DFT results

DFT (PBEsol) run on NbMoCSi (P3m1) finished: resistivity at 300 K = 81.1 μΩ cm
r2SCAN meta-GGA run on B1 LaS, biaxially strained by +2% in the (001) plane finished: resistivity at 300 K = 20.4 μΩ cm [measured: unstrained LaS (Fm-3m): resistivity 25 μΩ cm (295 K)]
r2SCAN meta-GGA run on Ge2 Ta1 Zr1 (P4/mmm) finished: resistivity at 300 K = 50.3 μΩ cm
r2SCAN meta-GGA run on B1 ScAs finished: resistivity at 300 K = 17.4 μΩ cm [measured: resistivity 219 μΩ cm (powder, 300 K, four-lead)]
DFT (PBEsol) run on Ag1 Cu2 Pt1 (I-4m2) finished: resistivity at 300 K = 3.4 μΩ cm
DFT (PBEsol) run on hcp Hf (P6₃/mmc), shear strain of +4.5% between the [0001] and [11-20] directions finished: resistivity at 300 K = 34.0 μΩ cm [measured: unstrained Hf (hcp, P63/mmc): resistivity 35.1 μΩ cm (298 K)]
DFT (PBEsol) run on TiTaN (P3m1), on the lattice of TiWN finished: resistivity at 300 K = 16.8 μΩ cm
r2SCAN meta-GGA run on omega-phase Ti finished: resistivity at 300 K = 56.9 μΩ cm [measured: Ti (P63/mmc): resistivity 39 μΩ cm (polycrystal, 273 K, handbook value)]
DFT (PBEsol) run on Pt2 Si1 (I4/mmm) finished: resistivity at 300 K = 4.2 μΩ cm [measured: Pt2 Si1 (I4/mmm): resistivity 35.2 μΩ cm (film, 295 K, four-point probe)]
r2SCAN meta-GGA run on IrPtNiAl3 (P4mm) finished: resistivity at 300 K = 13.0 μΩ cm
r2SCAN meta-GGA run on C2 Ta1 Zr1 (P4/mmm), periodic 1/1 multilayer finished: resistivity at 300 K = 20.3 μΩ cm
r2SCAN meta-GGA run on RhPtNiAl3 (P4mm) finished: resistivity at 300 K = 12.8 μΩ cm
DFT (PBEsol) run on Hf2 N3 Ta1 (P-6m2), constrained to the TaNb₂N₃ lattice finished: resistivity at 300 K = 25.3 μΩ cm
r2SCAN meta-GGA run on AlB2-type ZrB₂ (P6/mmm), biaxially strained by -2.4% in the (11-20) plane finished: resistivity at 300 K = 4.5 μΩ cm [measured: unstrained ZrB2 (P6/mmm): resistivity 9.2 μΩ cm (298 K)]
DFT (PBEsol) run on Se1 V1 (P6₃/mmc), constrained to the VP lattice finished: resistivity at 300 K = 22.6 μΩ cm
DFT (PBEsol) run on hexagonal WC (P-6m2), biaxially strained by +1% in the (0001) plane finished: resistivity at 300 K = 11.9 μΩ cm [measured: unstrained WC (P-6m2): resistivity 19.157 μΩ cm (298 K)]